Calculated properties

We ran rev-vdW-DF2 on Ir6MnMo in P-6m2 (magnetic moments in a 120° spiral) and found that its largest spin moment on one atom is 2.465 μB and its energy relative to the parallel start is 82.32 meV per Mn atom.
We ran hybrid DFT (HSE06) on MgMn4S4Te in I-4m2 and found that its largest spin moment on one atom is 4.531 μB.
We ran LDA+U on Mn2NiO8 in P-3 (parallel spin alignment) (remark: doubtful: the cell isn't fully relaxed) and found that its largest spin moment on one atom is 1.530 μB.
We ran r²SCAN+rVV10 on NiTa2Cl12 in P-1 and found that its largest spin moment on one atom is 1.608 μB.
We ran PBE+U on BaMn3O6 in C2/m and found that its largest spin moment on one atom is 3.890 μB.
When Ti2SiCrC4 in P3m1 is calculated with hybrid DFT (HSE06), the largest spin moment on one atom is 2.446 μB.
When FeIrO4 in I41md is calculated with hybrid DFT (HSE06), the largest spin moment on one atom is 1.808 μB.
When Cl6CoRh in R-3 (under 3 GPa pressure) is calculated with DFT-PBEsol, the largest spin moment on one atom is 0.000 μB.
When FeRuSnZr in F-43m (in the unit cell of ZrRuFeGe) is calculated with DFT-PBEsol, the largest spin moment on one atom is 0.000 μB, the Poisson's ratio (Hill average) is 0.303, the longitudinal speed of sound in a polycrystal is 6.732 km/s, the transverse speed of sound in a polycrystal is 3.577 km/s and the elastic Debye temperature is 492.2 K.
When F8NiSn2Sr in P2/m is calculated with PBEsol+SOC, the largest spin moment on one atom is 1.639 μB and the largest orbital moment on one atom, in size is 0.165 μB.
When CrPd6Zn in P4/mmm (up-up-down magnetic order) is calculated with DFT-PBEsol, the largest spin moment on one atom is 2.523 μB, the density of states within about 0.4 eV of the Fermi level is 0.994 states/eV per atom and the spin polarisation near the Fermi level is 10.56 %.
We ran hybrid DFT (HSE06) on Al10TiW in P312 (+1% isotropic strain within the (0001) plane) (remark: doubtful) and found that its largest spin moment on one atom is 0.868 μB.
We ran hybrid DFT (HSE06) on F6MnSn in P-1 and found that its largest spin moment on one atom is 4.479 μB.
When gamma-manganese sulfide in P63mc (under 1.5 GPa pressure) is calculated with hybrid DFT (HSE06) (remark: not the ground state), the largest spin moment on one atom is 4.504 μB. When MnS (wurtzite, P63mc) at ambient pressure is measured, the ordered moment is 5 μB (for Mn).
We ran HLE17 on AgO6V2 in P-1 (under 8 GPa pressure) and found that its largest spin moment on one atom is 0.053 μB.
When BiMnO4 in I41/amd (two-up, two-down spin sequence) is calculated with TASK, the largest spin moment on one atom is 2.088 μB.
When α-manganese(III) oxide in Ia-3 is calculated with AM05, the largest spin moment on one atom is 3.793 μB. Experimentally, Mn2O3 (Pbca) has an ordered moment of 4.2 μB (for Mn, 2 K, neutron powder diffraction).
When Ge2Pu in C2/c (under uniaxial strain of +2.25% in the [001] direction) is calculated with DFT (LDA), the largest spin moment on one atom is 4.908 μB.
We ran DFT-PBEsol on Cr4AgHgSe8 in F-43m (spins tetrahedral) and found that its largest spin moment on one atom is 2.616 μB, its energy relative to the parallel start is 92.12 meV per Cr atom and its density of states within about 0.4 eV of the Fermi level is 0.512 states/eV per atom.
When CdMnS2 in P-4m2 is calculated with PBEsol+SOC (remark: not the ground state), the largest spin moment on one atom is 4.323 μB and the largest orbital moment on one atom, in size is 0.004 μB.
When CsI6MnSc in P312 is calculated with DFT (LDA), the largest spin moment on one atom is 4.516 μB.
When CrO8Rb3 in I-42m is calculated with DFT-PBEsol, the largest spin moment on one atom is 1.100 μB, the magnetocrystalline anisotropy (positive for an easy axis) is 0.002 meV/atom, the magnetocrystalline anisotropy per volume (positive for an easy axis) is 0.023 MJ/m³ and the orbital moment of the most magnetic element is -0.030 μB.
When AgEuFTe in P4/nmm (in the unit cell of EuAgSeF) is calculated with hybrid DFT (HSE06), the largest spin moment on one atom is 6.707 μB.
When C10H6Cl2CuI4N2 in P-1 is calculated with vdW-DF-C09, the largest spin moment on one atom is 0.460 μB.
We ran hybrid DFT (HSE06) on BaCuMnSe3 in P21/m and found that its largest spin moment on one atom is 4.148 μB.
We ran HSE06+D3(BJ) on CdI2-type vanadium ditelluride (ferromagnetic) and found that its largest spin moment on one atom is 1.810 μB.
We ran M06-SX on PuSe2 in P4/nmm (+1.5% biaxial strain in the (001) plane) and found that its largest spin moment on one atom is 5.034 μB.
When AlCrF6 in P4/mmm (parallel spin alignment) is calculated with DD-RSH-CAM, the largest spin moment on one atom is 2.609 μB.
When CaFeOTe in P21/m (+2% isotropic strain within the (001) plane) is calculated with hybrid DFT (HSE06), the largest spin moment on one atom is 3.539 μB.
When RbNa2MnO4 in I-4 is calculated with PBEsol+SOC, the largest spin moment on one atom is 1.578 μB and the largest orbital moment on one atom, in size is 0.034 μB.
We ran WC on BMn6Zr2 in Fm-3m (parallel spin alignment) and found that its largest spin moment on one atom is 1.684 μB.
When Ti2Fe2Ir2SnAl in P-4m2 is calculated with HISS (remark: doubtful: the cells may be in different spin or electronic states, so their differences needn't come from the stated change), the largest spin moment on one atom is 1.016 μB.